Calculated properties

As measured, Co (Fm-3m) has a saturation moment per atom of 1.7 μB (fcc, approximate value). PW91 gives fcc cobalt metal a magnetic moment per atom of 1.65 μB per atom.

vdW-DF-cx predicts that hexagonal MoWS₂Se₂ (P6̄m2, No. 187) (1/1 superlattice) has a directionally averaged hole effective mass (harmonic mean) of 0.746 mₑ.

DFT (LDA) predicts that trigonal Zr₄C₂SeS (P3̄m1, No. 164) (2/2 superlattice) (remark: doubtful: differences from other cells or methods may come from unequal k-meshes, smearings or other settings) has a D(E) averaged from about 0.4 eV below to about 0.4 eV above E_F of 0.232 states/eV per atom.

DFT-PBE gives monoclinic FeRuCo₂Ni₂ (Pc, No. 7) (2/2 superlattice) a V/N of 11.6 Å3/atom.

DFT (LDA) predicts that hexagonal Ag₃Au₃Sn₂ (P6̄m2, No. 187) (remark: doubtful: it includes the strain energy of another functional's geometry) has a ΔE_f of -0.05 eV per atom.

PBE+D3(BJ) gives a sheet of Sb2SeTe2 (two layers, turned 180°, Te over Se) a cell parameter a of 4.155 Å, a nearest-neighbor distance averaged over all atoms of 2.947 Å, a thickness t measured between outermost atomic centres of 18.19 Å and a spacing d between monolayer centers in the bilayer of 10.90 Å.

DFT-PBE predicts that wurtzite magnesium monoxide (P6₃mc, No. 186) has a directionally averaged hole effective mass (harmonic mean) of 1.010 mₑ.

In experiments on Ag (Fm-3m), the volume is 16.87 Å³/atom (diffraction). DFT-PBE gives fcc metallic silver a V/N of 17.8 Å3/atom.